In experiments on AgIn5S8 (alloy, Fd-3m), the band gap is 1.84 eV (ellipsometry). With HSE06, we obtain for AgIn5S8 (No. 111) a theoretical band gap of 1.7 eV.
With r2SCAN+rVV10, we obtain for Zr2ZnN (No. 12) a theoretical band gap of 0.0 eV.
With HSE06, we obtain for MgHfF6 (No. 225) a theoretical band gap of 9.7 eV.
With vdW-DF, we obtain for CdIn4P4Se (No. 160) (remark: doubtful: the gap is so narrow that the bands may be crossed or inverted) a theoretical band gap of 0.1 eV.
Calculations on ScAlN2 (R3m) with HSE06 yield a theoretical band gap of 4.2 eV.
With CAM-B3LYP, we obtain for ZnHgS2 (I-42d) a theoretical band gap of 4.1 eV.
With vdW-DF-C09, we obtain for In4SnO8 (C2/m) (-2.4% uniaxial strain along [001]) a theoretical band gap of 1.0 eV.
With HSE12s, we obtain for CaSc2Pt3 (No. 123) a theoretical band gap of 0.0 eV.
With HSE06, we obtain for WS3 (Pmma) (remark: doubtful: it relaxed to a cell whose proportions differ from the given one's by over 8%) a theoretical band gap of 0.0 eV.
With HSE06, we obtain for Ta2NbSb (Ama2) a theoretical band gap of 0.0 eV.
In the lab, In3AlP4 (alloy, P63mc) shows a band gap of 2.05 eV (nanostructure, 300 K, cathodoluminescence). Calculations on In3AlP4 (No. 160) (on the lattice of In3AlAs4) with DD-r2SCANH+SOC yield a theoretical band gap of 1.3 eV.
With HSEsol+SOC, we obtain for Ti3TaC2 (No. 166) a theoretical band gap of 0.0 eV.
With PBEsol, we obtain for Cd4HgSe2Te3 (R3m) a theoretical band gap of 0.0 eV.
As measured, unstrained Li3Bi (Fm-3m) has a band gap of 0.7 eV (thermal gap). With mBJ+SOC, we obtain for Li3Bi (No. 194) (on the lattice of Li3Sb) a theoretical band gap of 0.3 eV.
Calculations on Nb4W5 (No. 164) with HSE06 yield a theoretical band gap of 0.0 eV.
Calculations on H2Pb2Se2BrCl (No. 8) with HSE06 yield a theoretical band gap of 2.5 eV.